{"compound": "LaLuO₃ (lanthanum lutetium oxide)", "space_group": "P3m1", "system": "+2% uniaxial strain along [0001]", "method": "r2SCAN meta-GGA", "V/N [A^3/atom]": 15}
{"compound": "Ga4Al2N3P3", "space_group": "P3m1", "system": "+1% biaxial strain in the (0001) plane", "method": "PBE+D3(BJ)", "calculated band-gap energy [eV]": 0.0}
{"compound": "HfSiS₄", "space_group": "I4̄m2", "system": "at 5 GPa", "method": "DFT (PBEsol)", "V/N [A^3/atom]": 21}
{"compound": "cubic cesium lead fluoride", "space_group": "Pm3̄m", "method": "HSE06@PBE", "calculated direct band gap [eV]": 3.663}
{"compound": "PdZnPb₈", "space_group": "C222", "system": "+2.4% biaxial strain in the (010) plane, other dimensions held", "method": "DFT (PBEsol)", "strain energy per atom [meV per atom]": 9.624, "average in-plane stress (tensile positive) [GPa]": 2.206}
{"compound": "PtPdNi₂Si₄", "space_group": "Pm", "system": "+1.2% biaxial strain in the (001) plane", "method": "r2SCAN meta-GGA", "V/N [A^3/atom]": 14}
{"compound": "Ge3Si", "space_group": "P3m1", "system": "-1.2% uniaxial strain along [1-100]", "method": "GFN1-xTB (tight binding)", "V/N [A^3/atom]": 24}
{"compound": "PbHgSSe", "space_group": "P4/mmm", "method": "MACE-MPA-0 (machine-learned potential)", "ΔEf [eV/atom]": -0.3}
{"compound": "WHfO₄", "space_group": "P6̄m2", "method": "PBE+D3(BJ)", "remark": "doubtful", "electronic density of states near the Fermi level (within about 0.2 eV) [states/eV per atom]": 0.102}
{"compound": "CoPtNi₂Si₄", "space_group": "Pm", "system": "+1.2% biaxial strain in the (001) plane", "method": "DFT (PBEsol)", "calculated band-gap energy [eV]": 0.0}
{"compound": "Sb₃InO₄Se₂", "space_group": "Amm2", "system": "at 16 GPa", "method": "DFT (PBE)", "calculated band-gap energy [eV]": 0.0}
{"compound": "Mo₃SnS₅Se₃", "space_group": "P3m1", "system": "-3% uniaxial strain along [11-20]", "method": "GFN1-xTB (tight binding)", "remark": "doubtful: it relaxed to a cell whose proportions differ from the given one's by over 8%", "strain energy per atom [meV per atom]": 7.562, "uniaxial tensile stress (negative in compression) [GPa]": -4.731}
{"compound": "CuAu-ordered GaAlN₂", "system": "+3% uniaxial strain along [001], other dimensions held", "method": "HSE06@PBE", "calculated direct band gap [eV]": 3.651}
{"compound": "GeBiGaTe₄", "system": "two-dimensional structure", "method": "HSE06 hybrid DFT", "calculated band-gap energy [eV]": 0.0}
{"compound": "Sc5GaN6", "space_group": "C2/m", "method": "DFT (PBE)", "conduction-band effective mass [m_0]": 0.28}
{"compound": "Mg₁₀TlIn", "space_group": "C2", "method": "PET-MAD-S 1.6 (machine-learned potential)", "V/N [A^3/atom]": 23}
{"compound": "GeSiO₄", "space_group": "Cmmm", "system": "+1% biaxial strain in the (001) plane", "method": "rigid-ion Morse (force field)", "strain energy per atom [meV per atom]": 2.524, "average in-plane stress (tensile positive) [GPa]": 4.423}
{"compound": "TaNb₃Bi₄", "space_group": "C2", "method": "DFT-LDA", "remark": "doubtful: it includes the strain energy of another functional's geometry", "ΔEf [eV/atom]": 0.3}
{"compound": "LuNbN₂F₂", "space_group": "P4̄m2", "method": "PET-MAD-S 1.6 (machine-learned potential)", "V/N [A^3/atom]": 12}
{"compound": "TiSiO₄ (titanium orthosilicate)", "space_group": "I4₁md", "system": "at 6 GPa", "method": "r2SCAN meta-GGA", "calculated direct band gap [eV]": 2.111}
{"compound": "LiZnPS₄ (lithium zinc thiophosphate)", "space_group": "I4̄", "system": "-1.5% biaxial strain in the (001) plane", "method": "DFT (PBEsol)", "a-axis length [Å]": 5.637, "c-axis lattice parameter [Å]": 9.062, "density [g/cm3]": 2.670, "mean nearest-neighbour distance [Å]": 2.139, "shortest P–X distance (X in the first shell) [Å]": 2.052, "longest P–X distance (X = first-shell neighbor) [Å]": 2.052, "observed": "unstrained LiZnPS4 (I-4): a = 5.738, c = 8.914 Å (diffraction)"}
{"compound": "ScGa₂Y₃N₆", "space_group": "Cm", "method": "PET-MAD-S 1.6 (machine-learned potential)", "frequency of the lowest Γ-point optical mode (negative values denote imaginary frequencies) [cm^-1]": 101.6}
{"compound": "CaZnO₂", "space_group": "P3m1", "method": "PET-MAD-S 1.6 (machine-learned potential)", "V/N [A^3/atom]": 15}
{"compound": "TiGeSi", "space_group": "F222", "method": "r2SCAN meta-GGA", "V/N [A^3/atom]": 15}
{"compound": "LiBaLaTeO₆", "space_group": "F4̄3m", "system": "at 4 GPa", "method": "r2SCAN meta-GGA", "V/N [A^3/atom]": 12}
{"compound": "SnSiO4", "space_group": "Fmmm", "system": "on the lattice of GeSiO4", "method": "r2SCAN meta-GGA", "remark": "doubtful", "hole conductivity effective mass (directional harmonic mean) [m_0]": 1.605}
{"compound": "InVO3", "space_group": "R3c", "system": "-3.6% uniaxial strain along [0001]", "method": "DFT (PBEsol)", "V/N [A^3/atom]": 11}
{"compound": "Ta₃Mo₅", "space_group": "Pmmm", "system": "-3% biaxial strain in the (010) plane", "method": "DFT (PBEsol)", "electronic density of states near the Fermi level (within about 0.2 eV) [states/eV per atom]": 0.506, "strain energy per atom [meV per atom]": 38.28, "average in-plane stress (tensile positive) [GPa]": -13.22}
{"compound": "MnFeNi₆", "space_group": "P4/mmm", "system": "+1.6% uniaxial strain along [001]", "method": "MEAM (force field)", "V/N [A^3/atom]": 11}
{"compound": "Cu2TeSe", "space_group": "P-6m2", "system": "-2% biaxial strain in the (0001) plane", "method": "revPBE", "V/N [A^3/atom]": 20}
{"compound": "matlockite (PbFCl)", "space_group": "P4/nmm", "system": "at 4 GPa", "method": "DFT (PBE)", "remark": "doubtful", "hole conductivity effective mass (directional harmonic mean) [m_0]": 0.893}
{"compound": "Hf₄AlN₃", "space_group": "P6₃/mmc", "method": "PET-OMat-S (machine-learned potential)", "elastic constant C44 [GPa]": 128.6, "ν (Hill average)": 0.242, "polycrystalline P-wave velocity [km/s]": 5.415, "isotropic aggregate VS [km/s]": 3.160, "ΘD (elastic) [K]": 435.5}